σ-Ta2Al (space group P42/mnm), biaxially strained by +2.4% in the (001) plane; r2SCAN; atomic volume 17.5 Å³ per atom
RuF2Cl2 (space group Cmmm); rVV10 (remark: not the ground state); CBM effective mass 2.26 m₀
YTiPt2 (space group P4/mmm); PET-OMAD-S (machine-learned potential); softest optical mode frequency at q = 0 (negative if unstable) 72.41 cm⁻¹
Bi3SbS2Te4 (space group R3m), (0001)-plane biaxial strain: -3.6%, cell clamped out of plane; r2SCAN+D3(BJ); mean in-plane normal stress in the tension-positive convention -4.356 GPa
PtGeO (space group Pca21); r2SCAN; ΘD (elastic) 349.6 K
CsInMo2O8 (space group P-3m1), +2.4% [11-20] uniaxial strain; PBEsol; strain energy 1.900 meV/atom; uniaxial tensile stress (negative in compression) 1.377 GPa
ZrW2CrN2 (space group P4mm); r2SCAN; atomic volume 12.0 Å³ per atom
Pb2CdS3 (space group Immm); WC; theoretical lowest direct bandgap 1.165 eV
C4S6 (space group P21/c), -3% biaxial strain in the (010) plane, other dimensions held; HSE06+D3; theoretical lowest direct bandgap 2.449 eV; strain energy 2.585 meV/atom; mean in-plane normal stress in the tension-positive convention -0.610 GPa
D022 VPt3 (space group I4/mmm), biaxially strained by +2.4% in the (001) plane; PBEsol; strain component in the direction normal to (001) -2.762 %
Hf6Sn2As (space group P-62m); r2SCAN; single-crystal elastic constant C33 162.7 GPa; single-crystal elastic constant C44 80.49 GPa; ν_VRH 0.296; longitudinal wave velocity of the polycrystalline aggregate 4.200 km/s; polycrystalline shear wave velocity 2.262 km/s; ΘD (elastic) 272.7 K
Mg8SeTe7 (space group Pmm2), +4.5% [010] uniaxial strain; CHGNet 0.3.0 (machine-learned potential); atomic volume 33.7 Å³ per atom
LiRuO3 (space group P21/c); r2SCAN (remark: doubtful); highest spin moment of any atom 0.605 μ_B
Ca2Zn3S3Te2 (space group R3m); PBEsol; directionally averaged hole effective mass (harmonic mean) 0.299 m₀
Ag2ZnSiS4 (space group Pc), at 1.5 GPa; r2SCANh; theoretical lowest direct bandgap 3.085 eV; vs lab value: Ag2ZnSiS4 (Pc) at ambient pressure: optical gap 3.28 eV (at an unstated temperature, by diffuse reflectance spectroscopy)
AlMoCo10 (space group R-3); PBEsol; net magnetic moment μ 0.90 μB/atom
YCoGa5 (space group P4/mmm), +2.25% biaxial strain in the (001) plane; r2SCAN; strain component in the direction normal to (001) -1.271 %
C20H14N2 (space group P-1), at 2 GPa; HSE06+D3; theoretical lowest direct bandgap 2.888 eV; directionally averaged hole effective mass (harmonic mean) 2.504 m₀
Cs2O (space group R-3m); HISS+SOC; theoretical Eg 2.04 eV; vs lab value: Cs2O (phase not stated): band gap 2.0 eV (film, n-doped surface layer)
Mn6ZnGe (space group P-6m2); MACE-MPA-0 (machine-learned potential); single-crystal elastic constant C44 47.97 GPa; ν_VRH 0.243; longitudinal wave velocity of the polycrystalline aggregate 4.741 km/s; polycrystalline shear wave velocity 2.762 km/s; ΘD (elastic) 396.4 K
C7H11NO5 (space group P-1); SevenNet-l3i5+D3(BJ) (machine-learned potential); atomic volume 8.5 Å³ per atom; vs lab value: volume 9.05 Å³/atom (295 K, diffraction)
MgLaIrGe2 (space group I-4m2), +1.2% uniaxial strain along [001]; HSE06; atomic volume 19.6 Å³ per atom
Al3Se2S (space group P3m1); HSE06+D3(BJ); CBM effective mass 0.46 m₀
CuSn2Sb3 (space group Cc); r2SCAN; enthalpy of formation 0.01 eV/atom